{"formula": "Fe2SrBaO6", "sg": "Fm-3m", "xc": "r2SCAN", "total magnetic moment per atom [μB/atom]": 0.80}
{"formula": "CsCl-type ZnMn", "case": "in the MnAl lattice", "xc": "PBEsol", "total magnetic moment per atom [μB/atom]": 1.37}
{"formula": "MnBaCs2Br6", "sg": "P-3m1", "xc": "r2SCAN", "total magnetic moment per atom [μB/atom]": 0.50}
{"formula": "MnFeNiGa", "sg": "F-43m", "xc": "TM", "total magnetic moment per atom [μB/atom]": 1.00, "experiment": "saturation moment per atom = 0.8625 μB (5 K, SQUID magnetometry)"}